Simulation summary

In the lab, C3H4Cl2CuN2S (P21/c) shows a volume of 13.10 Å³/atom (293 K, diffraction). At the r²SCAN+rVV10 level, C3H4Cl2CuN2S [P21/c, No. 14] shows an average volume per atom of 12.5 Å^3/atom. According to r²SCAN+rVV10, AgCl4Ga [I-4, No. 82] has an in-plane (ab) hole effective mass of 7.8 m_e and a hole effective mass along c of 17 m_e. According to HSE06, K4CoMo4O15 [P-1] has a calculated energy gap of 4.19 eV. According to r2SCAN, Ga2In2MgSr [P-3m1, No. 164] has a bulk modulus B of 40 GPa. According to r2SCAN, Zr6AlN [R-3] has a ⟨V_Bader⟩(Zr) of 20.4 Å³, a ⟨V_Bader⟩(Al) of 25.6 Å³ and a ⟨V_Bader⟩(N) of 12.3 Å³. According to r²SCAN+rVV10 shifted to the HSE06 gap, Cs2BrF [P4/nmm] has a direct absorption onset at α = 1 μm⁻¹ of 5.48 eV, a calculated absorption onset relative to the band gap of 0.03 eV, a direct absorption onset at α = 10 μm⁻¹ of 6.12 eV, a direct absorption coefficient at 589 nm of 0.00 per μm and an ideal solar cell efficiency for a 0.5 μm thick absorber with direct absorption only of 0.0 %. According to r²SCAN+rVV10, Cs2CdI3Cl [Immm] has a ΔE_hull of 30 meV per atom, a cohesive energy per atom of 2.72 eV/atom, a density of 4.45 g cm⁻³ and an energy of formation including the spin-orbit interaction of -1.484 eV/atom. At the r2SCAN level, AlPdTb [Pnma, No. 62] shows a NN Pd–Al separation of 2.59 Å and a NN Tb–Pd separation of 2.83 Å.